compound & symmetry & system & method & remark & result & expt. \\
\hline
BN & Fmm2 & -1% uniaxial strain along [010] & rev-vdW-DF2 & without LO-TO splitting & highest phonon wavenumber at q = 0 (without LO–TO splitting) 1342 cm⁻¹ & unstrained BN (hexagonal, AA' stacking, P63/mmc): highest zone-centre phonon = 1366 cm⁻¹ (Raman spectroscopy) \\
NbW$_3$ & #225 & - & SevenNet-l3i5 (machine-learned potential) & - & volume 17 Å³/atom & - \\
monoclinic NiP$_2$ & #15 & - & PW91 & doubtful & directionally averaged hole effective mass (harmonic mean) 0.226 m_0 & - \\
Ag$_2$PtNi & #156 & - & GGA-PBE & - & c-axis unscreened plasma energy 4.561 eV; (ρλ)_avg over directions 10.17 10⁻¹⁶ Ω m²; in-plane ρ$_0$ × λ (⊥ c) 8.626 10⁻¹⁶ Ω m²; c-axis resistivity–mean free path product 15.86 10⁻¹⁶ Ω m² & - \\
BiSb & #11 & -3% uniaxial strain along [001] & GGA-PBE & - & cell parameter a 4.817 Å; b lattice parameter 4.447 Å; lattice parameter c 6.330 Å; D$_{calc}$ 8.106 g/cm3; nearest-neighbor distance averaged over all atoms 2.994 Å; shortest bond length from Bi to its first coordination sphere 3.058 Å & unstrained BiSb (R-3m): density = 8.392 g/cm³ (284.15 K, specific gravity of Bi-Sb alloy) \\
2H-SiC & #186 & -2% biaxial strain in the (11-20) plane & MACE-MPA-0 (machine-learned potential) & - & volume 10 Å³/atom & unstrained SiC (P63mc): volume = 10.34 Å³/atom (diffraction) \\
rhombohedral Bi & #166 & +3% shear strain between [0001] and [11-20] & WC & doubtful: the average over energy may be far from the value at the Fermi level itself, and can even change the other way & density of states within about 0.2 eV of the Fermi energy 0.087 states/eV per atom & - \\
Fe$_2$Co$_3$PdNi$_2$ & #25 & - & MACE-MPA-0 (machine-learned potential) & - & enthalpy of formation 0.0 eV/atom & - \\